Calculated properties

| Compound | Symmetry | System | expt. | Theory | Remark | Volume [Å³ per atom] |
|---|---|---|---|---|---|---|
| CuO3Si | Pmma | +1.5% uniaxial strain along [010] | unstrained CuO3Si (R-3): volume 15.50 Å³/atom (diffraction) | HSE06+D3(BJ) | not the ground state | 11 |